Zn<sub>5</sub>CdSiO<sub>8</sub> in No. 71 | HSE06 | mean atomic volume 10.6 Å^3/atom
Mg3N2 in P63/mmc | r2SCAN | mean atomic volume 12.5 Å^3/atom
MgBeZn<sub>4</sub>S<sub>6</sub> in No. 8, uniaxially strained by -2% along [100] | r2SCAN | mean atomic volume 18.9 Å^3/atom
Ni<sub>2</sub>PtCu<sub>4</sub>Al<sub>3</sub> in No. 156, at 8 gigapascals | PET-OMat-S (machine-learned potential) | mean atomic volume 13.4 Å^3/atom
Sr<sub>2</sub>Ge<sub>3</sub>Se<sub>8</sub> in No. 12, at 4 gigapascals | LDA | mean atomic volume 24.0 Å^3/atom
MnPtCuAl in No. 216, ↑↑ spin arrangement | PBEsol | mean atomic volume 13.5 Å^3/atom
Ba2UP2O10 in C2/m, +0.75% biaxial strain in the (100) plane | HSE06 | mean atomic volume 16.1 Å^3/atom; vs measured: unstrained Ba2UP2O10 (C2/m): volume = 15.35 Å³/atom (293 K, diffraction)
MgBiSeS in No. 160 | PET-OMat-S (machine-learned potential) | mean atomic volume 23.3 Å^3/atom